DFT results

With SevenNet-0+D3(BJ) (machine-learned potential), we obtain for Cu2GeSeS2 in Cc, no. 9 an atomic volume of 19.0 A^3/atom.
Calculations on ScZrIr2 in P4/mmm with HSE03 yield an atomic volume of 17.1 A^3/atom.
With DFT-r2SCAN, we obtain for TaWCN in P-6m2 an atomic volume of 10.7 A^3/atom.
With DFT-r2SCAN, we obtain for Lu4Sc2Zn5Si in Cm, no. 8 an atomic volume of 19.8 A^3/atom.
With MACE-MPA-0 (machine-learned potential), we obtain for Pt4Cu in I4/m, no. 87 an atomic volume of 15.0 A^3/atom.
With DFT-PBEsol, we obtain for Zr2Pd3PtSi4 in C222, no. 21 an atomic volume of 15.6 A^3/atom.
Calculations on HfIrCoIn in Imm2, no. 44 with DFT-PBEsol yield an atomic volume of 15.9 A^3/atom.
With DFT-r2SCAN, we obtain for V2MnPd8 in C2/m, no. 12 an atomic volume of 14.7 A^3/atom.
With MACE-MPA-0 (machine-learned potential), we obtain for MnNi6Cd in P4/mmm, no. 123 an atomic volume of 12.2 A^3/atom.
Calculations on SnPtO4 in Cmmm, no. 65 with SevenNet-0 (machine-learned potential) yield an atomic volume of 12.2 A^3/atom.
Calculations on Ni2InZn in I4/mmm, no. 139 with DFT-r2SCAN yield an atomic volume of 13.4 A^3/atom.
With DFT-r2SCAN, we obtain for Sc6Ga2N in Fm-3m, no. 225 an atomic volume of 18.8 A^3/atom.
When Mg2Ga (P-62c) is measured, the volume is 20.15 Å³/atom (diffraction). With DFT-PBEsol, we obtain for Mg2Ga in P6_3/mmc, no. 194 an atomic volume of 20.2 A^3/atom.
Calculations on RuRhCoNi2 in Cm, no. 8 with PET-OMat-S (machine-learned potential) yield an atomic volume of 12.1 A^3/atom.
Calculations on In5GaAs2Sb4 in C2 with PET-MAD-S 1.6+D3(BJ) (machine-learned potential) yield an atomic volume of 31.0 A^3/atom.
Calculations on Mn3FeB3C in Pm, no. 6 with r2SCAN+rVV10 yield an atomic volume of 8.3 A^3/atom.